Simulation summary

When tetragonal Cr1 P1 Pt5 (space group P4/mmm) (FM) is calculated with GGA-PBEsol, the net magnetization is 0.5 Bohr magnetons per atom.

We ran r2SCAN meta-GGA on orthorhombic Mn1 Pd5 (space group Amm2) (+1.5% uniaxial deformation along [100]) and found that its net magnetization is 0.0 Bohr magnetons per atom.

When tetragonal Au3 Ca4 Sb1 (space group I4/mmm) is calculated with DFT-LDA, the ΔE<sub>f</sub> is -0.9 eV/atom.

We ran MACE-MPA-0 (machine-learned potential) on tetragonal silicon(IV) oxide (space group I4<sub>1</sub>/amd) (-0.5% uniaxial deformation along [100]) and found that its atomic volume is 20 Å³ per atom. Experimentally, unstrained SiO2 (P3221) has a volume of 12.55 Å³/atom (diffraction).

When TiMn2Al (space group P4/mmm) is calculated with GGA-PBEsol, the a-axis lattice constant is 4.073 Å, the lattice parameter c is 3.068 Å, the calculated density is 6.028 g/cm³ and the ⟨d<sub>NN</sub>⟩ is 2.549 Å.

We ran PET-OMat-S (machine-learned potential) on Ta3NbC4 (space group Fmm2) and found that its lowest zone-center optical phonon frequency (negative if imaginary) is 86.78 cm⁻¹.

When triclinic O8 Pb5 Si1 (space group P-1) is calculated with DFT-LDA (remark: doubtful: it includes the strain energy of another functional's geometry), the ΔE<sub>f</sub> is -1.6 eV/atom.

We ran GGA-PBEsol on rhombohedral Mg1 Ni9 Y2 (space group R3m) and found that its atomic volume is 13 Å³ per atom.